NaLi2H3 (space group Immm), gap: HSE06, wavelength: 589, thickness: 500 by an independent-particle absorption spectrum (r2SCAN, shifted to HSE06's gap) → calculated absorption onset relative to the band gap 0.96 eV, 589 nm refractive index 1.82, birefringence value (Δn) at λ = 589 nm 0.033
BaHo2S4 (space group Pnma) by r2SCAN+rVV10 (remark: 4f levels left out) → calculated direct band gap 2.03 eV
MgIrCuBe (space group F-43m) by DFT-r2SCAN → r2SCAN square-wire resistivity ρ (w = 8 nm, T = 300 K) 19.2 μΩ·cm
YAgS2 (space group Pnma) by DFT-r2SCAN → E_f -1.57 eV atom⁻¹
NaPF6 (space group R-3) by r2SCAN+rVV10 → lowest optical phonon frequency at Γ -17 cm-1, highest Γ-point phonon frequency including LO–TO splitting 915 cm-1
ScCuSi (space group I4/mmm) by DFT-r2SCAN → net magnetization 0.00 Bohr magnetons per atom
Li2CoF5 (space group C2/m) by r2SCAN+U → net magnetization 0.00 Bohr magnetons per atom
HgIn2Se4 (space group C2/m) by HSE06+D3 → calculated band gap E_g 1.00 eV [experimental value: HgIn2Se4 (I-4): band gap 1.45 eV]
SrTc2Si2 (space group I4/mmm) by DFT-r2SCAN → net magnetization 0.00 Bohr magnetons per atom
Y3MgN (space group Cmcm) by r2SCAN+rVV10 → max. atomic moment 0.09 μ_B, μ_0M 0.08 T, abs((N_↑ − N_↓)/(N_↑ + N_↓)) at E_F 16 %
Sr4CaO(O2)4 (space group I4/mmm) by DFT-HSE06 (remark: without LO-TO splitting) → highest Γ-point phonon frequency 1024 cm-1
Cr4TaN5 (space group P-6m2) by DFT-r2SCAN (remark: the magnetic order is undecided) → max. atomic moment 2.24 μ_B, μ_0M 0.00 T
CaIrGe2 (space group Immm) by DFT-r2SCAN → net magnetization 0.00 Bohr magnetons per atom
LiMgRuGa (space group F-43m) by phonons alone in PBEsol, at 300 K → electronic mean free path ℓ at T = 300 K 11.4 nm
ThCr2Si2-type SmCo2Si2 by PBEsol, harmonic → lowest zone-centre optic phonon wavenumber calculated with PBEsol (negative when imaginary) 155 cm-1, highest zone-centre vibrational frequency in PBEsol neglecting LO–TO splitting 399 cm-1, lowest phonon frequency at cell-doubling q-points (PBEsol, negative if imaginary) 105 cm-1, largest imaginary phonon frequency from PBEsol (shown as negative, 0 if none) 0 cm-1, PBEsol highest phonon frequency ω_max 399 cm-1, PBEsol mean phonon frequency ⟨ω⟩ 251 cm-1
Rb2Au3Te3 (space group P-62m) by r2SCAN+rVV10 → average volume per atom 36.7 A^3/atom